Computed values

r2SCAN+SOC gives monoclinic Cs₂Al₂As₂S (C2/m, monoclinic) (at 2 GPa) a calculated smallest direct gap of 2.163 eV.

r2SCAN+SOC predicts that trigonal SrBi₂O₆ (P3̄1m, trigonal) (+1.5% biaxial strain in the (10-10) plane) has an energy relative to the unstrained cell of 2.702 meV/atom and a mean in-plane stress, positive in tension of 1.775 GPa.

rVV10 predicts that BiIn2SbTe6 (Pm) (+1.5% biaxial strain in the (001) plane) (remark: without LO-TO splitting) has a top optical phonon of 138 cm⁻¹.

MS2 predicts that Ti3AsN (P63/mmc) has a density of states within about 0.2 eV of the Fermi level of 1.048 states/eV per atom.

LDA gives monoclinic PdSnTe₄ (C2/m, monoclinic) (on the lattice of PdSnSe4) a density of states within about 0.2 eV of the Fermi level of 0.486 states/eV per atom.

HSE06 predicts that tetragonal Mg₃BN₃ (P4/mmm, tetragonal) (at 4 GPa) has a calculated smallest direct gap of 1.549 eV.

PBEsol predicts that AgInSn (R-3m) has a volume of 23.9 Å³ per atom.

HSE06 gives tetragonal SrHg₂Ga₂ (I4/mmm, tetragonal) a volume of 24.4 Å³ per atom.

PET-OMAD-S (machine-learned potential) predicts that cubic SrCaAgAs (F4̄3m, cubic) has a lowest optical phonon at the zone centre (negative if imaginary) of 76.62 cm⁻¹.

HSEsol predicts that Mg4BeSe2Te3 (Imm2) has a calculated smallest direct gap of 2.755 eV, a shear modulus (Hill average) of 17.46 GPa, a Young's modulus (Hill average) of 46.63 GPa, a Poisson's ratio (Hill average) of 0.336, a longitudinal speed of sound in a polycrystal of 4.266 km/s and a transverse speed of sound in a polycrystal of 2.122 km/s.

LDA predicts that hexagonal LiO (P63/mmc) (+0.8% biaxial strain in the (0001) plane) has a calculated band gap of 2.06 eV. Experimentally, unstrained LiO (P63/mmc) has an optical gap of 3.0 eV (powder, 295 K, UV/Vis diffuse reflectance).

MS1 predicts that orthorhombic Si₂CSn (Fmm2, orthorhombic) (+2.4% biaxial strain in the (001) plane) (remark: doubtful: the gap is so narrow that the bands may be crossed or inverted) has a calculated smallest direct gap of 0.044 eV.